DFT results

iron oxide (Fe5O8) [C2/m] by r2SCAN -> formation energy from the elements -1.46 eV atom⁻¹
beta-plumbous oxide [Pbcm] by r²SCAN+D3(BJ) -> V/N 19.4 Å³/atom [lab value: volume 19.08 Å³/atom (diffraction)]
EuLi2GeS4 [I-42m], (100) slab, 9.7 Å slab by HSE06 (remark: doubtful: it includes the strain energy of another functional's geometry) -> surface energy 0.41 J/m2
intermetallic Hf3TiIn2Al2 [I4mm] by r2SCAN -> formation energy from the elements -0.34 eV atom⁻¹
ordered HfAs0.5P0.5 [R-3m], Ta incorporated on the Hf sublattice, 1 out of 32 by SOGGA -> energy of substitution 1.48 eV
magnesium indium vanadium oxide (MgIn2VO6) [R3] by r²SCAN+D3(BJ)-ATM (remark: doubtful: the cell's symmetry or starting geometry may have kept it from a lower structure) -> density of states N(E) averaged over approximately EF ± 0.4 eV 0.264 states/eV per atom, DOS spin polarization near EF 99.99 %
intermetallic MgTaPt2, (110)-oriented slab, approx. thickness 12 Å, In instead of the outermost Mg by PBEsol (remark: doubtful) -> density of states N(E) averaged over approximately EF ± 0.2 eV 0.489 states/eV per atom
Pb3CdSSe3 [Cm], (010) surface, 6.3 Å film by HLE16 -> electron affinity χ 4.48 eV
GeAs2 (germanium diarsenide) [Pbam], two-dimensional crystal, 2-layer by LDA -> electron effective mass 0.15 m₀
intermetallic Zr2ScPt3Zn3 [Amm2] by r2SCAN -> mean interatomic distance between zirconium and its 11 nearest neighbouring atoms 2.942 Å
lanthanum iridium rhodium germanide (La2Ir4RhGe3) [P-4m2] by r2SCAN -> density of states N(E) averaged over approximately EF ± 0.4 eV 0.541 states/eV per atom
Mg5STe3Se [Cm] by PET-MAD-S 1.6 (machine-learned potential) -> formation energy from the elements -1.25 eV atom⁻¹
Ti3Ta2Nb2Ru7 [Pm], neutral Ru vacancy (site 2 of 7), 28-atom cell, from the pure elements by PET-OMAD-S (machine-learned potential) -> formation energy E_f 2.02 eV
intermetallic MgHfCuZn [F-43m], (110) slab, 4.5 Å slab by HISS (remark: doubtful: it includes the strain energy of another functional's geometry) -> surface energy 1.36 J/m2
magnesium rhodium zinc boride (Mg2Rh5ZnB2) [P4/mbm] by HSE06 -> density of states N(E) averaged over approximately EF ± 0.4 eV 0.252 states/eV per atom
Ag4SiO4 (silver orthosilicate) [P42/n], (001) slab, 7.0 Å slab by HSE12s -> calculated min. direct gap 1.456 eV
SrPtO3 [R-3] by SevenNet-0 (machine-learned potential) (remark: without LO-TO splitting) -> highest phonon wavenumber at q = 0 (without LO–TO splitting) 581 cm^-1
Ta3TeI7 [P63mc], Se incorporated on the I sublattice (site 2 of 3), 1 out of 28 by r²SCAN+D3(BJ) -> energy of substitution -0.02 eV
Fe2SrOS2 [Pmmn], Ga incorporated on the Fe sublattice, 25% Ga doping by PBEsol (remark: not the ground state) -> density of states N(E) averaged over approximately EF ± 0.4 eV 0.537 states/eV per atom, DOS spin polarization near EF -54.56 %, total spin moment per cell 10.76 μB, maximum atom-resolved spin moment 2.988 μB
Bi2WO6 (bismuth tungsten oxide) [P42/mnm], F incorporated on the O sublattice (2-fold site), 1 out of 24 by r²SCAN+D3(BJ) -> energy of substitution -0.46 eV
CsPbCl2Br [P4/mbm] by MACE-MPA-0 (machine-learned potential) -> formation energy from the elements -1.60 eV atom⁻¹
TlGaSe2 (thallium gallium selenide) [I4/mcm], (100) slab, 11.9 Å slab by WC -> electron affinity χ 4.94 eV
intermetallic NbRh [P2/m], Co incorporated on the Rh sublattice (site 2 of 2), 1 out of 12 by r²SCAN+SOC -> density of states N(E) averaged over approximately EF ± 0.4 eV 0.907 states/eV per atom
indium telluride (In7Te10) [R32], Sn incorporated on the In sublattice (site 1 of 3), 1 out of 14 by HSE06 (remark: doubtful: a missing or small moment may come from starting with too little spin, or none) -> calculated width of the largest electronic gap close to EF 1.292 eV, calculated energy gap between occupied and unoccupied states 0.000 eV
intermetallic Y2RuIn3 [P63/mmc], (10-10) slab, 15.0 Å slab by LDA (remark: doubtful: it includes the strain energy of another functional's geometry) -> surface energy 1.23 J/m2
NbW3S3Se5 [Cm], neutral W vacancy (site 2 of 3), 24-atom cell by rVV10 (remark: doubtful: the cell, or its vacuum, may be too small for this result) -> density of states N(E) averaged over approximately EF ± 0.4 eV 0.198 states/eV per atom
copper indium aluminum oxide (CuInAl4O8) [F-43m] by HISS -> calculated energy gap between occupied and unoccupied states 2.615 eV
yttrium manganese iron germanide (Y2Mn3FeGe4) [C222] by PBEsol -> V/N 16.0 Å³/atom
intermetallic Ti4Cu3Al [P4mm], Mo incorporated on the Ti sublattice (site 2 of 4), 1 out of 16 by PBEsol -> energy of substitution 0.95 eV
titanium indium nitride (Ti3InN2) [P63/mmc], neutral vacant In site, 48 atoms per supercell, pure elements as reference by r²SCAN+D3(BJ) -> formation energy E_f 2.36 eV
intermetallic TiAu2Al [Fm-3m], (110) slab, 9.0 Å slab by HSE06 -> density of states N(E) averaged over approximately EF ± 0.2 eV 0.523 states/eV per atom
intermetallic Ni7PdCu4Sn4 [Pmmm] by MACE-MPA-0 (machine-learned potential) -> incompressibility 142 GPa